formula  case  lab value  method  mean atomic volume [Å³/atom]
rutile-type ruthenium dioxide  under uniaxial strain of -0.5% in the [001] direction  unstrained RuO2 (P42/mnm): volume = 10.45 Å³/atom (diffraction)  DFT-LDA  10.1